Computed values

Compound	Symmetry	Case	expt.	Theory	Remark	Result
Pd2Ni12CuAg	Cmmm	-	-	SevenNet-0 (machine-learned potential)	-	bulk modulus 183 GPa
tetragonal MnCo2Fe9	#123	-	-	HSE03	doubtful: the cell isn't fully relaxed	volume per atom 13 Å³/atom
orthorhombic CsRbAuBr4	#47	-	-	PBEsol	-	volume per atom 39 Å³/atom
C6H16B2Cl4N2	P-1	+1.5% biaxial strain in the (001) plane	-	rVV10	-	theoretical bandgap energy 5.7 eV
Ta2Si6C7Ge	R3m	-	-	PET-OMAD-S (machine-learned potential)	without LO-TO splitting	maximum zone-center phonon frequency (no LO-TO splitting) 849 1/cm
TlAgCdS2	P2/c	-	-	PBEsol	-	polycrystalline transverse sound velocity 1.115 km/s; Debye temperature derived from elastic moduli 128.3 K
VCo2PdN	P4/mmm	-	-	PET-OMat-S (machine-learned potential)	-	single-crystal elastic constant C44 76.70 GPa; VRH Poisson's ratio 0.291; v_L (polycrystal) 6.015 km/s; polycrystalline transverse sound velocity 3.265 km/s; Debye temperature derived from elastic moduli 483.9 K
A15 V3Pd	-	-	-	mBEEF	-	D(E) averaged from about 0.2 eV below to about 0.2 eV above E_F 1.492 states/eV per atom
rhombohedral SrCaO2	#166	+1% (0001) biaxial strain	-	r²SCANh	-	theoretical bandgap energy 4.7 eV
Li3Sn	Fm-3m	-	-	LDA	-	bulk modulus 34 GPa
Fe4Co3Mn	I4/mmm	-	-	PBEsol+DMFT	-	largest long-lived d-shell local moment in the paramagnetic state 2.048 μ_B; maximum equal-time d-shell moment 2.724 μ_B
orthorhombic Ru3Co2Rh3	#25	+4.5% shear, axes [010] and [001]	-	SCAN+rVV10	-	D(E) averaged from about 0.2 eV below to about 0.2 eV above E_F 1.014 states/eV per atom; spin polarization P close to the Fermi level 4.56 %; largest on-site spin moment 1.959 μ_B
monoclinic elemental bromine (Br)	#12	-	Br (Cmce): volume = 32.25 Å³/atom (80 K, diffraction)	PET-OMat-S+D3(BJ) (machine-learned potential)	-	volume per atom 33 Å³/atom
orthorhombic beryllium dichloride (BeCl2)	#72	keeping the BeBr2 lattice	-	r²SCAN+D3(BJ)	-	CBM effective mass 0.47 m₀
monoclinic SrCaN4	#5	P = 4 GPa	-	HSE06	-	D(E) averaged from about 0.2 eV below to about 0.2 eV above E_F 0.376 states/eV per atom
monoclinic IrNi5	#12	uniaxial [001] strain of +0.8%	-	PBEsol	-	volume per atom 11 Å³/atom
monoclinic BaIn4Sb2	#12	-	-	N12	doubtful: it relaxed to a cell whose proportions differ from the given one's by over 8%	D(E) averaged from about 0.2 eV below to about 0.2 eV above E_F 0.370 states/eV per atom
tetragonal CoPt3	#139	-	-	r2SCAN	-	VRH Poisson's ratio 0.330; v_L (polycrystal) 4.458 km/s; polycrystalline transverse sound velocity 2.245 km/s; Debye temperature derived from elastic moduli 307.6 K
cubic MgZrCo2	#225	+4.5% (110) biaxial strain	-	PBEsol	-	D(E) averaged from about 0.2 eV below to about 0.2 eV above E_F 0.468 states/eV per atom; mean carrier speed at the Fermi energy 3.233 10⁵ m/s; strain energy E_s 40.15 meV atom⁻¹; mean in-plane normal stress in the tension-positive convention 9.292 GPa
tetragonal AlGaSnBi2	#131	-	-	AM05	-	volume per atom 26 Å³/atom
rhombohedral Al13P2	#166	-	-	r2SCAN	-	D(E) averaged from about 0.4 eV below to about 0.4 eV above E_F 0.347 states/eV per atom
tetragonal Zr3TiO8	#121	+1.6% (001) biaxial strain	-	rigid-ion Morse (force field)	-	strain energy E_s 10.71 meV atom⁻¹; mean in-plane normal stress in the tension-positive convention 9.296 GPa
tetragonal Mo4Zr	#87	-	-	PBEsol	-	D(E) averaged from about 0.2 eV below to about 0.2 eV above E_F 0.552 states/eV per atom
tetragonal TaV7	#139	-	-	r2SCAN	-	lattice parameter a 4.276 Å; c lattice constant 12.16 Å; crystal density 8.028 g/cc; mean nearest-neighbor separation 2.598 Å; shortest center-to-vertex distance in the V coordination polyhedron 2.577 Å; maximum first-shell V–neighbour separation r_max 3.166 Å